Calculated properties

Q: What does DFT-PBEsol give for the (11-20) surface of MgCdS2 (space group R3m) (8.1 Å film)?
A: The IP is 6.30 eV.

Task: estimate the DFT-r2SCAN result for aluminum antimonide (AlSb).
Answer: average volume per atom 29.6 Å3/atom
Experiment gives AlSb (F-43m) a volume of 28.86 Å³/atom (diffraction).

Task: estimate the r2SCAN+rVV10 result for Ge$_2$Bi$_3$SbTe$_8$ (space group Pm, No. 6).
Answer: calculated band gap 0.55 eV

Task: estimate the PBE0@PBE result for the (010) surface of GeSi2 (space group C2/m) (7.8 Å film, hydrogen-capped).
Answer: electron affinity (EA) 2.85 eV

Task: estimate the optB86b-vdW result for a 2D slab of ordered GeSe$_{0.25}$S$_{0.75}$ (remark: doubtful: it includes the strain energy of another functional's geometry).
Answer: alloy formation energy referenced to the corresponding GeSe and GeS sheets 5.769 meV/atom

Task: estimate the DFT-PBE result for the (11-20) surface of ordered Ga$_{0.8}$Al$_{0.2}$P$_{0.4}$As$_{0.6}$ (space group R3m, No. 160) (thickness t = 5.9 Å).
Answer: calculated band gap 0.27 eV

Task: estimate the HSE06@PBE result for the (11-20) surface of Cs2PtC2 (space group P-3m1) (8.4 Å film).
Answer: IP 2.87 eV

Q: What does DFT-PBE give for Nb replacing Ge (site 1 of 2) in ordered Hf$_{0.5}$Zr$_{0.5}$GeO$_4$ (space group I-4, No. 82) (substituted fraction x = 1/4) (remark: doubtful)?
A: The largest local spin magnetic moment μ$_{spin}$ is 0.668 μ_B.

Task: estimate the DFT-PBEsol result for ordered CdAs$_{1.5}$P$_{0.5}$ (space group C2, No. 5).
Answer: mean As–neighbor distance (4 nearest neighbors) 2.554 Å and mean P–neighbor distance (4 nearest neighbors) 2.454 Å

Q: What does PW91 give for the (11-20) surface of Si$_2$CGe (space group R3m, No. 160) (thickness t = 5.3 Å)?
A: The calculated band gap is 0.00 eV.

Task: estimate the DFT-PBE result for the (10-10) surface of MoB2 (space group P63/mmc) (10.1 Å film).
Answer: work function φ 4.37 eV

Q: What does PBEsol+D3 give for a 2D slab of LiO$_4$I (space group I4$_1$/a, No. 88) (3-layer)?
A: The cleavage energy is 0.76 J/m^2.

Q: What does PBE+D3 give for the (11-20) surface of ordered Ge$_{0.5}$SiSn$_{0.5}$C (space group P3m1, No. 156) (thickness t = 3.5 Å)?
A: The electron affinity (EA) is 3.98 eV.

Task: estimate the PBE0@PBE result for the (10-10) surface of MgSr$_2$H$_6$ (space group P-3m1, No. 164) (thickness t = 14.1 Å).
Answer: IP 3.83 eV

Task: estimate the PET-OMAD-S (machine-learned potential) result for the (10-10) surface of NbTa$_2$N$_3$ (space group P-62m, No. 189) (thickness t = 8.9 Å).
Answer: E$_{surf}$ 3.14 J/m^2

Task: estimate the DFT-r2SCAN result for the (1 0 0) surface of ordered PtGe$_{0.5}$Si$_{0.5}$ (space group Pmma, No. 51) (thickness t = 7.4 Å).
Answer: near-Fermi-level density of states (DOS, window half-width ≈ 0.2 eV) 0.235 states/eV per atom